Task: estimate the PBE+U result for the iron manganese titanium oxide FeMn2Ti2O8 (space group Cmce).
Answer: magnetic moment 0.31 μB per atom

Q: What does LDA+U give for tetragonal rutile VO2 (antiferromagnetic order between adjacent (110) planes)?
A: The magnetic moment is 0.00 μB per atom.

Task: estimate the DFT-PBE result for the sodium calcium nickel arsenide Na3Ca3NiAs4 (space group P63mc).
Answer: magnetic moment 0.00 μB per atom

Q: What does DFT-PBE give for Y2FeAlO6 (space group Fm-3m) (on the lattice of La2FeAlO6)?
A: The magnetic moment is 0.50 μB per atom.

Q: What does DFT-PBEsol give for FeCoNi2 (space group Pmm2) (-1.2% biaxial strain in the (100) plane)?
A: The magnetic moment is 1.37 μB per atom.

Task: estimate the PBE+U result for Fe3Co2NbO8 (space group C2).
Answer: magnetic moment 0.00 μB per atom

Task: estimate the DFT-r2SCAN result for the Ir-Co-Ni-Al compound Ir2CoNiAl4 (space group P4/mmm).
Answer: magnetic moment 0.06 μB per atom

Q: What does DFT-r2SCAN give for the Mg-Co-Ga compound MgCo6Ga6 (space group P6/mmm)?
A: The magnetic moment is 0.69 μB per atom.

Q: What does DFT-PBE give for the Ni-Fe compound Ni3Fe (space group R-3m)?
A: The magnetic moment is 1.08 μB per atom.
Measurements on Ni3Fe (Cu3Au type, Pm-3m) find a saturation moment per atom of 1.2 μB (ordered, approximate).

Task: estimate the rSCAN result for a sheet of MoCl3 (+3.6% biaxial strain in its plane).
Answer: magnetic moment 0.25 μB per atom

Task: estimate the SCAN result for PdNi3 (space group Fm-3m).
Answer: magnetic moment 0.60 μB per atom
Experiment gives Ni0.75Pd0.25 (alloy, Fm-3m) a saturation moment per atom of 0.59 μB.

Task: estimate the DFT-PBEsol result for NaCrSe2 (space group R-3m) (+3% shear strain between [0001] and [1-100]).
Answer: magnetic moment 0.75 μB per atom
Experimentally, unstrained NaCrSe2 (R-3m) has a saturation moment per atom of 0.75 μB (single crystal, in a saturating field, 2 K, SQUID magnetometry).